Computed values

Compound	Symmetry	observed	Theory	Result
Ta6Au3N2	P-31m	-	r²SCAN	shear modulus 58 GPa; Young's modulus 159 GPa
Sr3YScO6(12-32) surface	R-3c	-	r²SCAN	surface energy 1.18 J/m²
Co4Ru2OsGa5	P4/mmm	-	r²SCAN	shear modulus 109 GPa; Young's modulus 280 GPa
L10 NiPt(101) surface	-	-	r²SCAN	surface energy 1.77 J/m²
La12YSn2VO24	R-3	-	r²SCAN	density 5.85 g/cm³; cohesive energy 6.58 eV/atom
Zn15Sn16GeO48	R3	-	r²SCANh	magnetic moment 0.00 μB per atom
SnMo2F8	P-1	-	HSE06	calculated least direct gap 3.96 eV
ZrNb6Al5	P6/mmm	-	r²SCAN	volume 17.4 Å³ per atom
Bi2Ga4O9	Pbam	bulk modulus = 102 GPa (synchrotron powder XRD in diamond anvil cell)	r²SCAN	bulk modulus 104 GPa
KTa12N16	P-3m1	-	r²SCAN	formation energy -0.93 eV per atom
SiC	R-3m	SiC (R3m): volume = 10.33 Å³/atom (diffraction)	r²SCAN	volume 10.9 Å³ per atom
FeB-type thorium monosilicide(102) surface	-	-	r²SCAN+rVV10	surface energy 1.48 J/m²